Computed values

When CaAl2Si2 (P-3m1, no. 164) is calculated with DFT (PBEsol), the density of states within about 0.4 eV of the Fermi level is 0.157 states/eV per atom. We ran DFT (PBE) on the (010) facet of Nb2VSn (Ama2, no. 40) (3.7 Å film) and found that its surface energy is 1.93 J/m². We ran DFT (LDA) on an atomically thin sheet of WTe2 and found that its ionization potential is 4.98 eV. When the (11-20) facet of CdBe4S3Se2 (R3m, no. 160) (5.4 Å film) is calculated with hybrid DFT (HSE06), the calculated band gap is 3.38 eV. When MgZnSi2As4 (I-4) is calculated with PET-OMat-S+D3(BJ) (machine-learned potential), the volume is 22.3 Å³ per atom. We ran PBE+D3 on an atomically thin sheet of tetradymite-type Bi2SeTe2 (R-3m, no. 166) (3 layers) and found that its ionization potential is 5.11 eV. When Cd3Hg3S2Se4 (P3m1, no. 156) is calculated with DFT (PBEsol), the calculated gap between filled and empty levels is 0.000 eV. When a neutral oxygen-site vacancy (V(O)) (site 3 of 5) in ordered KTa0.5Nb0.5O3 (Amm2, no. 38) (30-atom cell) is calculated with DFT (r2SCAN) (remark: doubtful: the moment doesn't fit the electron count, so bands are partly filled on this k-mesh), the net spin moment of the cell is 1.259 μB and the largest spin moment on one atom is 0.205 μB. We ran DFT (PBE) on the (010) facet of In2AlN3 (Imm2, no. 44) (5.1 Å film) and found that its electron affinity is 4.39 eV. We ran WC on the (11-20) facet of CoNi2Si6 (P-3m1, no. 164) (5.7 Å film) and found that its calculated band gap is 0.00 eV. When a sheet of Janus PtSSe (P3m1) (3 layers) is calculated with PBE+D3(BJ), the mean distance to the nearest neighbour is 2.449 Å, the height between the outermost atoms is 12.13 Å and the mean spacing of the layers is 4.794 Å. When a neutral magnesium-site vacancy (V(Mg)) (site 3 of 3) in Mg5ZnS6 (Cmmm, no. 65) (24-atom cell) is calculated with DFT (PBEsol), the mean outward shift of the defect site's first shell of neighbours is 0.073 Å and the largest shift of a host atom is 0.261 Å. When LiCaH3 (Pm-3m, no. 221) is calculated with DFT (PBEsol), the volume is 9.1 Å³ per atom. We ran DFT (r2SCAN) on ScCd3 (P6_3/mmc, no. 194) and found that its lattice constant a is 6.350 Å, its lattice constant c is 4.844 Å, its density is 7.503 g/cm³, its mean distance to the nearest neighbour is 3.036 Å and its shortest distance between two atoms is 3.034 Å. Measurements on it find a = 6.33 Å (Ni3Sn type). We ran DFT (PBE) on a neutral aluminum-site vacancy (V(Al)) in ordered Ga0.75Al0.25N (P-43m, no. 215) (32-atom cell, from the pure elements) and found that its formation energy is 8.77 eV. When the (010) surface of TaNbP2 (Pmm2) (11.6 Å film) is calculated with DFT (PBEsol), the work function is 4.64 eV. When the (11-20) facet of NbSiC2 (P3m1, no. 156) (4.8 Å film) is calculated with SevenNet-l3i5 (machine-learned potential), the surface energy is 1.65 J/m². We ran DFT (PBE) on a slab cut parallel to the (100) plane of MgSiO3 (about 10 Å thick (on the ordered crystal's own axes), with Sn for the outermost Si) and found that its ionization potential is 6.49 eV. We ran DFT (r2SCAN) on the (111) facet of Rh (Fm-3m, no. 225) (10.9 Å film) (remark: doubtful: it includes the strain energy of another functional's geometry) and found that its surface energy is 2.16 J/m². We ran DFT (LDA) on ordered PtCd0.5Zn0.5 (P4/mmm, no. 123) and found that its volume is 14.9 Å³ per atom. When it is measured, the volume is 15.22 Å³/atom (diffraction). When wolframite-type InVO4 (P2/c) is calculated with DFT (PBE), the calculated widest gap near the Fermi level is 1.607 eV and the calculated gap between filled and empty levels is 1.607 eV. When a neutral osmium-site vacancy (V(Os)) in antifluorite K2OsBr6 (36-atom cell) is calculated with DFT (PBE), the density of states within about 0.4 eV of the Fermi level is 0.631 states/eV per atom, the spin polarisation near the Fermi level is -28.56 %, the net spin moment of the cell is 7.963 μB and the largest spin moment on one atom is 1.706 μB. We ran HSE06@PBE on the (110) surface of CsCl-type CsBr (Pm-3m) (18.0 Å film) and found that its ionization potential is 6.05 eV. In experiments on CsBr (Pm-3m), the ionisation energy is 7.29 eV (photoelectric threshold). When the (100) facet of In3PSb2 (I-4m2, no. 119) (9.1 Å film) is calculated with PBE+D3(BJ), the calculated smallest direct gap is 0.526 eV.